Calculated properties

Q: What does PBE+D3(BJ) give for rhombohedral ordered InSe0.5S0.5 (R3m)?
A: The formation energy is -0.53 eV per atom.

Task: estimate the TPSS result for HfZrSiGeO8 (I-4m2) (remark: doubtful: it includes the strain energy of another functional's geometry).
Answer: formation energy -2.90 eV per atom

Task: estimate the PET-MAD-S 1.6 (machine-learned potential) result for chalcopyrite AgGaS2.
Answer: formation energy -0.66 eV per atom
Experiment gives it a formation enthalpy of -0.7846 eV/atom (298 K, EMF).

Task: estimate the PET-OMat-S (machine-learned potential) result for trigonal CNNbW (P3m1).
Answer: formation energy -0.59 eV per atom

Q: What does PET-OMat-S (machine-learned potential) give for monoclinic ordered Hf0.5Ti0.5Si (P2_1/m)?
A: The formation energy is -0.78 eV per atom.

Q: What does LDA give for an isolated sheet of monoclinic ordered SnS1.5Se0.5 (C2/m) (1 monolayer) (remark: doubtful: it includes the strain energy of another functional's geometry)?
A: The formation energy is -0.43 eV per atom.

Task: estimate the AM05+SOC result for monoclinic NbRu5TaTi3 (Pm) (remark: doubtful: it includes the strain energy of another functional's geometry).
Answer: formation energy -0.52 eV per atom

Task: estimate the SevenNet-l3i5 (machine-learned potential) result for rhombohedral Ca3Cd2La3 (R-3m).
Answer: formation energy -0.12 eV per atom

Q: What does LAK give for orthorhombic AsBInP (I2_12_12_1) (remark: doubtful: it includes the strain energy of another functional's geometry)?
A: The formation energy is 0.04 eV per atom.

Q: What does PBEsol give for orthorhombic O9Pb3Sn2Zr (Amm2)?
A: The formation energy is -1.84 eV per atom.

Task: estimate the r2SCAN result for low cristobalite (O2Si) (remark: doubtful: it includes the strain energy of another functional's geometry).
Answer: formation energy -3.05 eV per atom
In the lab, it shows a formation enthalpy of -216.9 kcal/mol (α-cristobalite, 298 K).

Task: estimate the r2SCAN+rVV10 result for orthorhombic ordered W0.5Mo0.5O3 (Pmn2_1).
Answer: formation energy -2.16 eV per atom

Q: What does MACE-MPA-0+D3(BJ) (machine-learned potential) give for monoclinic ordered Cd0.25Hg0.25Zn0.5S (Pm)?
A: The formation energy is -0.62 eV per atom.

Task: estimate the r2SCAN+rVV10 result for triclinic In2O5P (P-1) (remark: doubtful: it includes the strain energy of another functional's geometry).
Answer: formation energy -2.19 eV per atom

Q: What does PBEsol give for orthorhombic C2NiY (Amm2)?
A: The formation energy is -0.40 eV per atom.

Task: estimate the r2SCAN+rVV10 result for trigonal AlBNSb (P3m1) (remark: doubtful: it includes the strain energy of another functional's geometry).
Answer: formation energy -0.28 eV per atom

Q: What does PBE give for TiNbRu4Al2 (R-3m)?
A: The formation energy is -0.70 eV per atom.

Q: What does MACE-MPA-0 (machine-learned potential) give for 3R-NbS2 (remark: doubtful: it includes the strain energy of another functional's geometry)?
A: The formation energy is -1.00 eV per atom.
Experiment gives NbS2 (phase not stated) a formation enthalpy of -356 kJ/mol (298.15 K).

Task: estimate the optB88-vdW result for monoclinic Ge2Ni2Pd4Sn (Pm).
Answer: formation energy -0.35 eV per atom

Task: estimate the PBEsol result for Sr2HfPbO6 (P4/mmm).
Answer: formation energy -2.59 eV per atom

Task: estimate the PBEsol result for orthorhombic NiPdSi (Amm2).
Answer: formation energy -0.63 eV per atom

Q: What does r2SCAN give for TiMoC2 (R-3m)?
A: The formation energy is -0.58 eV per atom.

Task: estimate the r2SCAN result for monoclinic Ge2MoSi4W2 (C2/m).
Answer: formation energy -0.21 eV per atom

Q: What does LDA give for a sheet of WMo3O12 (Cm) (1 layer)?
A: The formation energy is -2.23 eV per atom.

Q: What does PBEsol give for wurtzite HgSe (P63mc)?
A: The formation energy is -0.19 eV per atom.
In the lab, HgSe (F-43m) shows a formation enthalpy of -0.24 eV/atom (298 K, thermochemical tables).

Task: estimate the PBE+D3(BJ) result for a sheet of HfZrSe2Te2 (C2/m) (1 layer).
Answer: formation energy -0.96 eV per atom

Task: estimate the SCAN result for ReMoSbS2 (Pm) (remark: doubtful: it includes the strain energy of another functional's geometry).
Answer: formation energy -0.36 eV per atom

Q: What does PET-OMat-S (machine-learned potential) give for orthorhombic ordered W0.5Mo0.5Ge0.5Si1.5 (Amm2)?
A: The formation energy is -0.29 eV per atom.

Task: estimate the LAK result for rhombohedral Al2LaO6Y (R32).
Answer: formation energy -3.63 eV per atom

Task: estimate the PBE result for hexagonal InS2Ta (P-6m2).
Answer: formation energy -0.89 eV per atom

Q: What does rev-vdW-DF2 give for an isolated sheet of MoO3-II (P2_1/m) (1 monolayer)?
A: The formation energy is -2.05 eV per atom.

Task: estimate the TPSS result for orthorhombic CGe7Si8 (Amm2).
Answer: formation energy 0.13 eV per atom